We ran r2SCAN on RbNaCa2Re2O10 (P4/nmm) and found that its elastic shear modulus is 15 GPa and its tensile modulus is 41 GPa.

We ran PBEsol on YHf2N3 (P-3m1) and found that its elastic shear modulus is 170 GPa and its tensile modulus is 413 GPa.

We ran r2SCAN+rVV10 on NaYMgGe<sub>2</sub>Se<sub>6</sub> (P312) and found that its elastic shear modulus is 16 GPa and its tensile modulus is 41 GPa.

We ran r2SCAN on KSc8Hf4C9Cl6 (C2/m) and found that its elastic shear modulus is 39 GPa and its tensile modulus is 98 GPa.

We ran r2SCAN on CsRbSc<sub>2</sub>Hf<sub>6</sub>N<sub>10</sub> (Pm) and found that its elastic shear modulus is 102 GPa and its tensile modulus is 254 GPa.

We ran PBEsol on niobium nitride (P-62m) and found that its elastic shear modulus is 177 GPa and its tensile modulus is 445 GPa. In experiments on NbN (hexagonal epsilon-NbN, P63/mmc), the shear modulus is 200.5 GPa (ceramic, 300 K, ultrasonic interferometry). In experiments on NbN (hexagonal), the Young's modulus is 480 GPa.

We ran r2SCAN+U on RbSrBiF<sub>6</sub> (Cm) and found that its elastic shear modulus is 22 GPa and its tensile modulus is 58 GPa.

We ran r2SCAN on TlB<sub>4</sub>O<sub>6</sub> (R-3) and found that its elastic shear modulus is 24 GPa and its tensile modulus is 62 GPa.

We ran r2SCAN+U on Mg2VO3 (P-3m1) and found that its elastic shear modulus is 125 GPa and its tensile modulus is 303 GPa.

We ran r2SCAN+rVV10 on CdIn30TcSe40S8 (P1) and found that its elastic shear modulus is 22 GPa and its tensile modulus is 55 GPa.

When NbGaGe (Fdd2) is calculated with r2SCAN, the elastic shear modulus is 102 GPa and the tensile modulus is 248 GPa.

When PbCd<sub>3</sub>Si<sub>2</sub>O<sub>9</sub> (P2<sub>1</sub>/c) is calculated with r2SCAN, the elastic shear modulus is 46 GPa and the tensile modulus is 124 GPa.

We ran r2SCAN on SrMg4Ge3 (P4/mmm) and found that its elastic shear modulus is 43 GPa and its tensile modulus is 102 GPa.

We ran r2SCAN on RbHf<sub>5</sub>N<sub>6</sub> (P6<sub>3</sub>/mmc) and found that its elastic shear modulus is 116 GPa and its tensile modulus is 288 GPa.

We ran r2SCAN+U on MgVO<sub>3</sub> (Cmcm) and found that its elastic shear modulus is 37 GPa and its tensile modulus is 100 GPa.

When Sc<sub>4</sub>TaC<sub>4</sub> (C2/m) is calculated with PBEsol, the elastic shear modulus is 111 GPa and the tensile modulus is 270 GPa.

We ran r2SCAN+rVV10 on Bi<sub>12</sub>MoSb<sub>11</sub>Te<sub>36</sub> (P1) and found that its elastic shear modulus is 19 GPa and its tensile modulus is 46 GPa.

When Ti<sub>7</sub>MoN<sub>8</sub> (P-43m) is calculated with r2SCAN, the elastic shear modulus is 180 GPa and the tensile modulus is 450 GPa.

When Ni<sub>2</sub>GeMoRe<sub>2</sub>O<sub>14</sub> (P-31c) is calculated with r2SCAN+U+rVV10, the elastic shear modulus is 38 GPa and the tensile modulus is 96 GPa.

We ran r2SCAN+U+rVV10 on Cu5CdSi8O20(OH)4 (P-1) and found that its elastic shear modulus is 28 GPa and its tensile modulus is 75 GPa.

We ran r2SCAN on AcNb<sub>3</sub>O<sub>9</sub> (Pna2<sub>1</sub>) and found that its elastic shear modulus is 74 GPa and its tensile modulus is 194 GPa.

We ran r2SCAN on calcium thorium phosphate (Pnma) and found that its elastic shear modulus is 44 GPa and its tensile modulus is 115 GPa.

We ran r2SCAN on SrMg<sub>2</sub>N<sub>2</sub> (P-3m1) and found that its elastic shear modulus is 78 GPa and its tensile modulus is 186 GPa.

When K<sub>2</sub>LiAlAs<sub>2</sub> (P-4m2) is calculated with r2SCAN+rVV10, the elastic shear modulus is 22 GPa and the tensile modulus is 55 GPa.

We ran r2SCAN on pyrochlore silver antimonate and found that its elastic shear modulus is 75 GPa and its tensile modulus is 192 GPa.

When Y4Th3OsGe2Si10 (Pm) is calculated with r2SCAN, the elastic shear modulus is 49 GPa and the tensile modulus is 126 GPa.

When Gd<sub>8</sub>Si<sub>4</sub>O<sub>19</sub> (P2<sub>1</sub>) is calculated with r2SCAN, the elastic shear modulus is 62 GPa and the tensile modulus is 162 GPa.

We ran r2SCAN on PdHf<sub>18</sub>Sn<sub>5</sub>O<sub>48</sub> (C2) and found that its elastic shear modulus is 82 GPa and its tensile modulus is 214 GPa.

When cubic antiperovskite Sr<sub>3</sub>BiN is calculated with r2SCAN, the elastic shear modulus is 40 GPa and the tensile modulus is 94 GPa.

We ran r2SCAN on beryllium fluoride (Cmcm) and found that its elastic shear modulus is 25 GPa and its tensile modulus is 60 GPa.

When Y6Mg5Si4 (Immm) is calculated with r2SCAN, the elastic shear modulus is 32 GPa and the tensile modulus is 81 GPa.

We ran r2SCAN+rVV10 on ZnCN2 (I-42d) and found that its elastic shear modulus is 23 GPa and its tensile modulus is 64 GPa.